Crystal; Space group; Case; Functional; Remark; Result; lab value
AuCuSn2(10-10) surface; P-3m1; 7.3 Å thick layer; DFT-PBEsol; doubtful; density of states within about 0.2 eV of the Fermi energy 0.545 states/eV per atom; -
Zn9Te8Cl; R3m; distant dopant pair; MACE-MPA-0 (machine-learned potential); -; pair binding energy (negative = bound) 0.314 eV; -
LaTe3; Cmcm; sheet, 2 layers; PBEsol+D3(BJ); -; work function 5.07 eV; LaTe3 (Cmcm): work function = 4.7 eV (film, 20 nm, (010) face, Kelvin probe force microscopy immediately after exfoliation)
TaNbC2; P-6m2; (11-20) surface, 4.7 Å film; MACE-MPA-0 (machine-learned potential); -; γ_surf 2.79 J m⁻²; -
Ba2SrTi3O9; Amm2; nitrogen substituting for oxygen (site 3 of 5), doped with 11.1% nitrogen; AM05; -; "calculated max. energy gap near EF 1.101 eV; calculated HOMO-LUMO gap 0.000 eV"; -
CdP2SnS6; R-3; sheet, 1 layer; rev-vdW-DF2; -; energy of cleavage 0.26 J m⁻²; -
ordered SrAl0.5In1.5S4; Pm; -; PET-OMat-S+D3(BJ) (machine-learned potential); -; "Voigt–Reuss–Hill shear modulus 20.92 GPa; Young's modulus (Voigt–Reuss–Hill average) 53.00 GPa; highest zone-center phonon frequency of the computed cell 448.5 cm^-1; mixing energy relative to SrIn2S4 and SrAl2S4 in the Cccm structure 8.699 meV/atom; ν_VRH 0.267; longitudinal acoustic velocity (polycrystalline average) 4.137 km s⁻¹"; -
Cu2WS2Se2; Cmm2; 2D form, 2-layer stack; optB88-vdW; -; directionally averaged hole effective mass (harmonic mean) 0.618 m0; -
ordered Mg0.5Zn0.5O(100) surface; Cmmm; 3.9 Å thick layer; DFT-r2SCAN; -; γ_surf 3.22 J m⁻²; -
ordered Ga0.5Al0.5; R-3m; mercury substituting for gallium, 1-in-25 replacement; DFT-PBEsol; doubtful; density of states within about 0.4 eV of the Fermi energy 0.367 states/eV per atom; -
ordered In0.5Al0.25Ga0.25P; Cm; -; DFT-r2SCAN; -; "Voigt–Reuss–Hill shear modulus 43.01 GPa; Young's modulus (Voigt–Reuss–Hill average) 109.0 GPa; mixing energy relative to InGaP2 and InAlP2 in the Cm structure 0.821 meV/atom; ν_VRH 0.267; empirically predicted hardness HV 6.494 GPa; longitudinal acoustic velocity (polycrystalline average) 5.758 km s⁻¹"; -
Mo3IrCuAl3; P3m1; neutral antisite iridium on the copper sublattice, supercell size: 32 atoms; DFT-PBEsol; -; density of states within about 0.4 eV of the Fermi energy 0.581 states/eV per atom; -
Co2PtNiSi4; Pm; -; DFT-PBEsol; -; V/N 12.4 Å^3/atom; -
ordered AlP0.75As0.25; Cm; neutral missing phosphorus atom (site 3 of 3), supercell size: 32 atoms; DFT (LDA); -; "calculated max. energy gap near EF 1.058 eV; calculated HOMO-LUMO gap 0.000 eV"; -
TiTaAl4(010) surface; Amm2; 5.8 Å thick layer; PET-MAD-S 1.6 (machine-learned potential); -; γ_surf 1.99 J m⁻²; -
ReTe2(001) surface; Pa-3; 6.5 Å thick layer; DFT-PBEsol; -; γ_surf 0.29 J m⁻²; -
ZrNbC2; R-3m; neutral C vacancy, 28-atom cell; DFT-PBEsol; -; density of states within about 0.4 eV of the Fermi energy 0.283 states/eV per atom; -
TiAu4; I4/m; -; DFT-PBEsol; -; calculated band-gap energy 0.00 eV; -
Pd2Si; P-62m; -; DFT-PBE; -; V/N 14.4 Å^3/atom; volume = 13.94 Å³/atom (diffraction)
Nb2W3(010) surface; Fmmm; 6.8 Å thick layer; DFT-PBE; -; γ_surf 2.92 J m⁻²; -
KYF2I2; R3m; -; DFT-r2SCAN; doubtful: it includes the strain energy of another functional's geometry; E_f -2.65 eV atom⁻¹; -
GePtS2Se2; -; sheet; DFT-PBEsol; -; ionization potential 5.90 eV; -
ordered Sr0.5Ca0.5IrO3; Amm2; -; DFT-PBE; -; "density of states within about 0.4 eV of the Fermi energy 0.486 states/eV per atom; spin polarisation near the Fermi level -5.96 %; largest local spin magnetic moment μ_spin 0.154 μ_B; mixing energy relative to CaIrO3 and SrIrO3 in the Cmcm structure 5.210 meV/atom"; -
CrF3(10-10) surface; R-3c; 7.1 Å thick layer; DFT-r2SCAN; -; largest local spin magnetic moment μ_spin 2.398 μ_B; -
In2SeS; P3m1; sheet, 2 layers; PBE+D3(BJ); -; energy of cleavage 0.31 J m⁻²; -
ordered Sc0.5Al0.5N(11-20) surface; P3m1; 8.3 Å thick layer; WC; -; EA 1.82 eV; -
Na2In3SnPb2; Pmmm; -; PBE+D3(BJ); -; calculated band-gap energy 0.00 eV; -
Cu3NiAl4; Im-3m; -; DFT (LDA); -; density of states within about 0.4 eV of the Fermi energy 0.238 states/eV per atom; -
TiPtCuAl3(010) surface; Amm2; 5.5 Å thick layer; DFT-PBE; -; density of states within about 0.2 eV of the Fermi energy 0.627 states/eV per atom; -
Nb4C3N; Fmm2; -; SCAN; -; density of states within about 0.4 eV of the Fermi energy 0.629 states/eV per atom; -
CoAuSi2(010) surface; Pmn21; 16.4 Å thick layer; DFT-PBEsol; -; work function 4.90 eV; -
FeBi2Se4; R-3m; -; DFT (LDA); -; V/N 24.6 Å^3/atom; -